NdCuSi (P63/mmc): theory against experiment

Lattice constant a: calculated: DFT (PBEsol) 4.128 Å | expt.: 4.21 Å (polycrystal, 295 K, powder X-ray diffraction)
Lattice constant c: calculated: DFT (PBEsol) 7.923 Å | expt.: 7.829 Å (polycrystal, 295 K, powder X-ray diffraction); 7.822 Å (diffraction)
Volume: calculated: PBEsol+U 19.55 Å³/atom; HISS 20.21 Å³/atom; DFT (PBE) 20.42 Å³/atom; PBEsol+U+D3(BJ) 18.76 Å³/atom; DFT (PBEsol) 19.5 Å³/atom; hybrid DFT (HSE06) 20.23 Å³/atom; MACE-MPA-0 (machine-learned potential) 20.36 Å³/atom; DFT (r2SCAN) 20.29 Å³/atom | expt.: 20.01 Å³/atom (diffraction)